We ran r2SCAN meta-GGA on cubic Na3P (Fm-3m, No. 225) (in the Na3As lattice) and found that its lowest optical phonon frequency at Γ (imaginary shown as negative) is 94.01 cm-1. When trigonal Cu2SnSiO4 (P-3m1, No. 164) is calculated with SevenNet-l3i5 (machine-learned potential), the atomic volume is 12.5 Å3/atom. When cubic K2TeBrF6 (Fm-3m, No. 225) is calculated with DFT (PBEsol), the atomic volume is 23.5 Å3/atom. We ran DFT (PBEsol) on wurtzite AlSb (under biaxial strain of +0.8% in the (0001) plane) and found that its strain perpendicular to the (0001) plane is -0.391 %. We ran DFT (PBE) on rhombohedral GaAl4As4Sb (R3m, No. 160) (under biaxial strain of -1.6% in the (0001) plane) and found that its elastic strain energy is 5.636 meV per atom and its average in-plane stress (tensile positive) is -2.308 GPa. We ran DFT (PBE) on SnHfO2S (P4/mmm) (at 6 GPa) and found that its reciprocal of the direction-averaged inverse hole effective mass is 0.125 m0. We ran WC on monoclinic HfMoO5 (Pm, No. 6) and found that its calculated smallest direct gap is 0.898 eV. When orthorhombic Ni2InSb (Pmma, No. 51) is calculated with DFT-LDA, the atomic volume is 16.4 Å3/atom. We ran DFT (PBEsol) on rhombohedral In2CTe (R3m, No. 160) (under biaxial strain of +1% in the (0001) plane) and found that its atomic volume is 24.8 Å3/atom. When příbramite (CuSbSe2) (Pnma, No. 62) is calculated with PBE+D3(BJ), the atomic volume is 23.0 Å3/atom. We ran r2SCAN meta-GGA on YLu3Ni4Sb4 (P-43m) (at 12 GPa) (remark: doubtful) and found that its lowest optical phonon frequency at Γ (imaginary shown as negative) is 95.62 cm-1. When tetragonal ZnSbAsO (P4/nmm, No. 129) (pressurized to 3 GPa) is calculated with DFT (PBEsol), the D(E) averaged from about 0.2 eV below to about 0.2 eV above EF is 0.132 states/eV per atom. We ran DFT (PBE) on monoclinic BaSb2 (P21/m, No. 11) (ε_[010] = +3%, uniaxial) and found that its maximum first-shell Ba–neighbour separation r_max is 4.594 angstrom and its mean transverse strain ε_trans is -0.839 %. When rhombohedral Pb6SnS7 (R-3, No. 148) (ε_[11-20] = -3%, uniaxial) is calculated with DFT (PBEsol), the lattice parameter c is 10.32 angstrom, the ρ_calc is 7.482 g cm⁻³, the average nearest-neighbor distance ⟨dNN⟩ is 2.903 angstrom, the shortest S–neighbor distance in the first coordination shell is 2.874 angstrom, the maximum first-shell S–neighbour separation r_max is 2.974 angstrom and the mean transverse strain ε_trans is 1.036 %. When L11 PtCu (R-3m, No. 166) (ε_[0001] = -1%, uniaxial) is calculated with MEAM (force field), the atomic volume is 13.8 Å3/atom. We ran DFT (PBEsol) on orthorhombic HfZrTi2O8 (C222, No. 21) and found that its unit-cell edge length a is 5.480 angstrom, its b-axis lattice constant is 10.08 angstrom, its lattice parameter c is 5.480 angstrom, its ρ_calc is 5.412 g cm⁻³ and its average nearest-neighbor distance ⟨dNN⟩ is 1.975 angstrom. We ran GFN1-xTB (tight binding) on trigonal ordered WS1.75Se0.25 (P3m1, No. 156) (under biaxial strain of +2.4% in the (0001) plane) and found that its atomic volume is 17.9 Å3/atom. When rhombohedral CoCu (R-3m, No. 166) is calculated with DFT-LDA, the magnetization M is 0.70 μB per atom. We ran DFT-LDA on hexagonal MnPtGa (P63/mmc) (spins ferromagnetic) and found that its magnetization M is 1.19 μB per atom. As measured, MnPtGa (Ni2In type, P63/mmc) has a saturation moment per atom of 0.8767 μB (powder, 4 K, VSM magnetometry). We ran PBE+D3(BJ) on NbSSe (P-6m2) (+1.5% uniaxial strain along [1-100]) and found that its calculated energy gap is 0.00 eV. When Al2B2N3P (Pmm2) (at 0.5 GPa) is calculated with SCAN (remark: doubtful), the reciprocal of the direction-averaged inverse hole effective mass is 0.971 m0. We ran DFT (PBEsol) on monoclinic Zr2CoNiSi4 (Pm, No. 6) (under biaxial strain of -0.75% in the (001) plane) and found that its D(E) averaged from about 0.2 eV below to about 0.2 eV above EF is 0.347 states/eV per atom, its elastic strain energy is 1.252 meV per atom and its average in-plane stress (tensile positive) is -1.786 GPa. We ran PET-OMAD-S (machine-learned potential) on Pb2ZrSnO6 (Pmm2) (+2.4% biaxial strain in the (010) plane) and found that its atomic volume is 14.5 Å3/atom. We ran revTPSS on WC-type NbN and found that its D(E) averaged from about 0.2 eV below to about 0.2 eV above EF is 0.101 states/eV per atom and its energy relative to the rock-salt phase is -213.3 meV per atom. When rock-salt MgS (Fm-3m) (-0.5% uniaxial strain along [001]) is calculated with GW (G0W0@PBE), the calculated smallest direct gap is 5.277 eV. When monoclinic PtPdTe2S2 (Pm, No. 6) (under biaxial strain of +1.6% in the (001) plane) is calculated with r2SCAN+D3(BJ), the maximum first-shell S–neighbour separation r_max is 2.551 angstrom and the strain perpendicular to the (001) plane is -5.923 %. When VRuS4 (P21/c) (at 5 GPa) is calculated with r2SCAN meta-GGA, the calculated energy gap is 0.32 eV. When A15 Ti3Au (under biaxial strain of +0.8% in the (001) plane) is calculated with PET-MAD-S 1.6 (machine-learned potential), the elastic strain energy is 1.768 meV per atom and the average in-plane stress (tensile positive) is 2.130 GPa. We ran r2SCAN+rVV10 on VZr2Se6 (P-3m1) and found that its magnetization M is 0.12 μB per atom. We ran DFT (PBEsol) on Na2Si2Se5 (Cmcm) and found that its atomic volume is 26.3 Å3/atom. We ran DFT (PBE) on a sheet of InGaSSe (+0.75% biaxial strain in its plane) (remark: doubtful) and found that its E_vac − E_CBM is 4.79 eV. We ran RPBE on cubic NiSi (F-43m, No. 216) (remark: doubtful: it includes the strain energy of another functional's geometry) and found that its ΔHf is 0.32 eV/atom. Experimentally, NiSi (Pnma) has a formation enthalpy of -86.3 kJ/mol.